Calculated properties

## K₃Br₂Cl [Cmcm]
r2SCAN+D3(BJ) results
calculated bandgap energy: 5.2 eV

## SrC2 [P42/mnm]
HSE06 results
calculated bandgap energy: 3.1 eV

## beta-magnesium silver antimonide, (100) biaxial strain, ε = +1.5%
HSE06 results
calculated bandgap energy: 0.0 eV
observed: unstrained MgAgSb (I-4c2): band gap 0.16 eV (estimate from experiment)

## AlGa₄ScAs₆ [P3m1]
HSE06 results
calculated bandgap energy: 1.4 eV

## CaWO4 [I41/a], +1.5% uniaxial strain along [001]
HSE06 results
calculated bandgap energy: 5.8 eV

## BaBi2O4 [R-3m]
r2SCAN+D4 results
calculated bandgap energy: 2.6 eV

## MoWS₃Se [P3m1]
HSE06+D3(BJ) results
calculated bandgap energy: 1.1 eV

## Al₃Ga₂Hf [P-4m2]
TM results
calculated bandgap energy: 0.0 eV

## Sc2Se2O6ClF [Pm]
HSE06 results
calculated bandgap energy: 5.6 eV

## scheelite-type lead molybdate, at 3 gigapascals
HSE06 results
calculated bandgap energy: 3.5 eV

## Sn₄STe₃ [R-3m], at the lattice parameters of Pb₄STe₃
HSE06 results
calculated bandgap energy: 0.3 eV

## Bi₄Al₃Ga [P-4m2], at the lattice parameters of GaAl₃Sb₄
HSE06 results
calculated bandgap energy: 0.4 eV

## MnPbF₆ [R-3m]
vdW-DF-C09 results
calculated bandgap energy: 1.9 eV

## NaSrBa₂ [F-43m], at the lattice parameters of Ba₂SrCa
rev-vdW-DF2 results
calculated bandgap energy: 0.0 eV

## cubic potassium tantalate
HSE06 results
calculated bandgap energy: 3.5 eV
observed: band gap 3.5 eV (perovskite)

## InSi₅ [P4/mmm]
HSE06 results
calculated bandgap energy: 0.0 eV

## CrB-type VB [Cmcm], -2.4% uniaxial strain along [010]
HISS results
calculated bandgap energy: 0.0 eV
observed: unstrained VB (Cmcm): band gap 0 eV (metallic, no gap)

## TiSiC₂ [P3m1], at 6 gigapascals
LDA results
calculated bandgap energy: 1.0 eV

## Al₄CuTi [P3m1]
r2SCAN results
calculated bandgap energy: 0.0 eV

## BiK₂CsF₆ [R3], at the lattice parameters of CsRb₂BiF₆
HSE06 results
calculated bandgap energy: 6.2 eV

## Ga₂Tl₂S₃Te [P3m1], at 1 gigapascals
HSE06+D3(BJ) results
calculated bandgap energy: 0.4 eV

## Mg2Cd [C2/c]
HISS results
calculated bandgap energy: 0.0 eV

## W₃MoS₈ [P-6m2]
HSE06 results
calculated bandgap energy: 1.8 eV
observed: Mo0.25W0.75S2 (alloy, P63/mmc): band gap 2.27 eV (1 layer, 300 K, scanning tunnelling spectroscopy)

## TlSbBr₆ [C2/m]
HISS results
calculated bandgap energy: 1.9 eV

## AlGaN₂ [Pmc2₁], (001) biaxial strain, ε = -3%
TASK results
calculated bandgap energy: 4.5 eV

## AgZn2I5 [P1], at 1.5 GPa
DSH results
calculated bandgap energy: 4.0 eV

## BiLaO₂Br₂ [P4mm], at the lattice parameters of LaBiO₂Cl₂
r2SCAN-L results
remark: doubtful: the cell isn't fully relaxed
calculated bandgap energy: 2.6 eV

## cristobalite-type boron phosphate [I-4], at 12 gigapascals
vdW-DF3-opt1 results
calculated bandgap energy: 7.8 eV

## Cu₂BaS₂ [I4₁/amd], (001) biaxial strain, ε = -2%
HSE06 results
calculated bandgap energy: 2.7 eV
observed: unstrained Cu2BaS2 (α, Pnma): band gap 2.3 eV

## Cu2TeBr6 [R-3]
M05 results
calculated bandgap energy: 3.5 eV

## Zn₄CdSe₄Te [Cm], at the lattice parameters of MgZn₄Se₄Te
PBEsol results
calculated bandgap energy: 0.9 eV

## Ge₃PbC₄ [P-6m2]
PBEsol results
remark: doubtful: so small a gap may close between the k-points
calculated bandgap energy: 0.0 eV